Within rVV10, monoclinic Si$_{4}$H$_{8}$N$_{2}$S$_{2}$ (C2/c, no. 15) (ε$_{biax}$ = -1% in the (100) plane) is found to have a cell volume per atom of 14 Å³/atom.
Within BEEF-vdW, monoclinic C$_{6}$Cl$_{4}$S$_{6}$Ru$_{2}$ (C2/m, no. 12) (at 2 GPa) is found to have a cell volume per atom of 25 Å³/atom.
Sr3CaAg8 (C2) (at 2 GPa) was studied in PBEsol, where its cell volume per atom equals 23 Å³/atom.
cubic Kr (Fm$\bar{3}$m, no. 225) was studied in r2SCAN+D3(BJ), where its cell volume per atom equals 46 Å³/atom.
Within r2SCAN, orthorhombic Sr$_{2}$NiAuAl$_{4}$ (Amm2, no. 38) is found to have a cell volume per atom of 22 Å³/atom.
Within r2SCAN, orthorhombic TiSn$_{3}$O$_{8}$ (Immm, no. 71) (ε$_{biax}$ = -1% in the (001) plane) is found to have a cell volume per atom of 12 Å³/atom.
Within r2SCAN, hexagonal MnFe (P$\bar{6}$m2, no. 187) (P$\bar{6}$m2 site ordering, fraction of unlike pairs = 56%) is found to have a cell volume per atom of 10 Å³/atom.
Within PBEsol, tetragonal BaAg$_{2}$AlSe$_{4}$ (I$\bar{4}$2m, no. 121) is found to have a cell volume per atom of 25 Å³/atom.
Within PET-OMat-S (machine-learned potential), orthorhombic SrAu$_{2}$Ga$_{2}$ (Fddd, no. 70) is found to have a cell volume per atom of 23 Å³/atom.
Within LDA, scheelite LiLuF$_{4}$ is found to have a cell volume per atom of 11 Å³/atom.
Within PBEsol, tetragonal IrCoAl$_{2}$ (P4/mmm, no. 123) (ε$_{biax}$ = +2% in the (001) plane) is found to have a cell volume per atom of 13 Å³/atom.
Within HSE06+D3, monoclinic C$_{20}$H$_{28}$Br$_{2}$O$_{4}$ (P2$_{1}$/c, no. 14) (at 2 GPa) is found to have a cell volume per atom of 8 Å³/atom. Experimentally, C20H28Br2O4 (P21/c) at ambient pressure has a volume of 9.72 Å³/atom (100 K, diffraction).